Simulation summary

r²SCAN+rVV10 run on hexagonal VReSe₄ [P6̄m2], at the lattice parameters of WReSe₄ finished: DOS within ~0.2 eV of EF = 0.518 states/eV per atom, spin polarization near the Fermi level = 22.33 %, maximum local spin moment = 0.928 μB
PBEsol run on rock-salt YAs [Fm3̄m] finished: DOS within ~0.2 eV of EF = 0.117 states/eV per atom, Hill-averaged shear modulus GH = 54.34 GPa, Young's modulus (Voigt–Reuss–Hill average) = 133.8 GPa, elastic stiffness coefficient c11 = 200.3 GPa, elastic stiffness coefficient c12 = 24.02 GPa, elastic stiffness coefficient c44 = 38.90 GPa
r2SCAN run on tetragonal CrMoO₆ [P4/mmm] finished: DOS within ~0.2 eV of EF = 0.437 states/eV per atom
PBEsol run on tetragonal Pt₅InAs [P4/mmm], at the lattice parameters of Pt₅InSi finished: DOS within ~0.2 eV of EF = 0.180 states/eV per atom
PBEsol run on rock-salt InAs [Fm3̄m] finished: DOS within ~0.2 eV of EF = 0.606 states/eV per atom, average vF = 8.182 10⁵ m/s
r2SCAN run on cubic FeGa [Pm3̄m] finished: DOS within ~0.2 eV of EF = 0.993 states/eV per atom, average vF = 3.636 10⁵ m/s, spin polarization near the Fermi level = -72.78 %, maximum local spin moment = 2.421 μB
PBEsol run on tetragonal Fe₂CoNi [P4/mmm], -0.5% [001] uniaxial strain finished: DOS within ~0.2 eV of EF = 1.167 states/eV per atom, average vF = 2.373 10⁵ m/s, spin polarization near the Fermi level = -75.83 %, maximum local spin moment = 2.658 μB, strain-induced change in total energy = 0.068 meV atom⁻¹, uniaxial stress (tension positive) = -0.478 GPa
PBE run on AlCu [R-3m], -3% biaxial strain in the (0001) plane finished: DOS within ~0.2 eV of EF = 0.323 states/eV per atom, average vF = 8.347 10⁵ m/s
revPBE run on trigonal Mo₂Co₂NiSi₄ [P3m1], (0001) in-plane biaxial strain of +3% (remark: doubtful: the k-mesh, or the interpolation on it, may be too coarse) finished: DOS within ~0.2 eV of EF = 0.649 states/eV per atom
PBEsol run on hcp Co [P6₃/mmc] finished: DOS within ~0.2 eV of EF = 0.830 states/eV per atom, average vF = 3.776 10⁵ m/s, spin polarization near the Fermi level = -63.53 %, maximum local spin moment = 1.696 μB; vs measured: ordered moment = 1.71 μB (powder, for Co)
PBE run on monoclinic PtNi₅ [P2/m], +2.25% [010] uniaxial strain finished: DOS within ~0.2 eV of EF = 1.658 states/eV per atom, spin polarization near the Fermi level = -74.30 %, maximum local spin moment = 0.715 μB, strain-induced change in total energy = 3.572 meV atom⁻¹, uniaxial stress (tension positive) = 4.340 GPa
r2SCAN run on Zr5CN4 [C2/m], +3% biaxial strain in the (100) plane, other dimensions held finished: DOS within ~0.2 eV of EF = 0.294 states/eV per atom, mean in-plane stress (negative in compression) = 15.96 GPa
r²SCAN+rVV10 run on cubic HfMoSi [F4̄3m] finished: DOS within ~0.2 eV of EF = 0.804 states/eV per atom, average vF = 2.475 10⁵ m/s
PBE run on InGaNAs [Pmm2] finished: DOS within ~0.2 eV of EF = 0.238 states/eV per atom, average vF = 4.857 10⁵ m/s, unscreened plasma energy averaged over polarisation directions = 2.967 eV, directionally averaged resistivity–mean free path product = 30.33 10⁻¹⁶ Ω m²
PBEsol run on hexagonal AgAl [P6₃/mmc] finished: DOS within ~0.2 eV of EF = 0.309 states/eV per atom, average vF = 8.936 10⁵ m/s, unscreened plasma energy averaged over polarisation directions = 7.133 eV, unscreened plasma energy in the basal plane = 7.270 eV, intraband plasma frequency ωp (E ∥ c) = 6.852 eV, directionally averaged resistivity–mean free path product = 9.890 10⁻¹⁶ Ω m²
PBEsol run on hexagonal IrRhAl₆ [P6̄m2] finished: DOS within ~0.2 eV of EF = 0.273 states/eV per atom